Simulation summary

calcium stannate (CaSnO3) in Pnma, r2SCAN-optimized structure by RPA → compression modulus 172 GPa; vs measured: bulk modulus = 163 GPa
AuSi3Sr in I4mm by MS2 → ΔE_f -0.25 eV per atom
CaZnOS in P63mc, on the r2SCAN structure by G0W0 from r²SCAN, plus r²SCAN's shift by spin-orbit coupling → calculated smallest direct gap 4.54 eV; vs measured: band gap = 3.7 eV (hexagonal)
ottemannite tin sesquisulfide by r²SCANh → lattice constant a 9.166 Å, cell length b 3.747 Å, c-axis length 14.485 Å; vs measured: a = 8.878, b = 3.751, c = 14.02 Å (diffraction, on the paper's own axes)
erbium monosilicide (ErSi) in Cmcm by DFT-HSE06 → V/N 20.8 Å³/atom; vs measured: volume = 20.49 Å³/atom (diffraction)
c-Zr3N4 in I-43d by RPBE → V/N 11.4 Å³/atom; vs measured: volume = 10.94 Å³/atom (diffraction)
Cu3LiS4Ti in P-43m by DFT-PBE → ΔE_f -0.85 eV per atom
zabuyelite (Li2CO3) in C2/c by DFT-PBE → lattice constant a 8.364 Å, cell length b 5.013 Å, c-axis length 6.344 Å, β angle 114.06 deg; vs measured: a = 8.361, b = 4.977, c = 6.196 Å (298 K, neutron powder diffraction, on the paper's own axes)
A15 Nb3Ge in Pm-3n by PBE0 → total magnetic moment per atom 0.00 Bohr magnetons per atom
BaCuO5Sm2 in Pnma by PBE+D3 (remark: in its own antiferromagnetic order; 4f moments left out) → total magnetic moment per atom 0.00 Bohr magnetons per atom
potassium triborate (KB3O5) in P2_1/c by optB86b-vdW → lattice constant a 9.249 Å, cell length b 6.661 Å, c-axis length 21.075 Å, β angle 94.72 deg
CrNaO6Si2 in C2/c by RPBE → modulus of elasticity in shear (isotropic) 68.8 GPa, polycrystalline Young's modulus E 171 GPa, effective isotropic Poisson ratio 0.244, elastic tensor component C11 189 GPa, elastic tensor component C12 75.4 GPa, elastic tensor component C13 48.5 GPa
atokite (Pd3Sn) by r²SCAN+rVV10 → ΔE_f -0.53 eV per atom
rock-salt lithium hydride, r2SCAN-optimized structure by DD-r²SCANH → calculated smallest direct gap 5.13 eV
yttrium orthoaluminate (YAlO3) in Pnma by r²SCAN, at 300 K with vibrations → V/N 10.3 Å³/atom; vs measured: YAlO3 (P63/mmc): volume = 12.34 Å³/atom (diffraction)
montebrasite (AlHLiO5P) by r²SCAN+rVV10 → lattice constant a 5.015 Å, cell length b 5.178 Å, c-axis length 7.008 Å, angle between the b and c axes 106.55 deg, β angle 109.36 deg, angle between the a and b axes 97.93 deg; vs measured: a = 5.18, b = 7.15, c = 5.04 Å (triclinic montebrasite, structure determination from earlier work, on the paper's own axes)
Ba2O11Te2V2 in P2_1/m by HSE06, corrected for spin-orbit coupling → calculated smallest direct gap 4.70 eV
KTaO3 in Pm-3m by DFT-PBE → ΔE_f -2.66 eV per atom; vs measured: formation enthalpy = -2.919 eV/atom (perovskite, powder, calorimetry)
FeI2 in P-3m1 by r²SCAN+U+rVV10 → ΔE_f -0.43 eV per atom; vs measured: formation enthalpy = -113 kJ/mol (298 K)
Ba2ZrS4 in I4/mmm by revPBE+D3 → lattice constant a 4.933 Å, c-axis length 15.660 Å; vs measured: a = 4.854, c = 15.911 Å (single crystal, 100 K, single-crystal X-ray diffraction)
CdSb in Pbca, on the r2SCAN+rVV10 structure by CAM-B3LYP → calculated smallest direct gap 2.84 eV
franklinite (zinc ferrite) by PBE+D3 (remark: without LO-TO splitting) → maximum zone-center phonon frequency (no LO-TO splitting) 603 cm⁻¹; vs measured: highest zone-centre phonon = 647 cm⁻¹ (spinel, 300 K, Raman spectroscopy)
c-boron arsenide by vdW-DF-cx → calculated band gap E_g 1.16 eV; vs measured: band gap = 1.82 eV (cubic (zinc blende), single crystal, 300 K, UV-visible absorption)
thiospinel iron chromium sulfide by BEEF-vdW → V/N 17.9 Å³/atom; vs measured: volume = 17.85 Å³/atom (diffraction)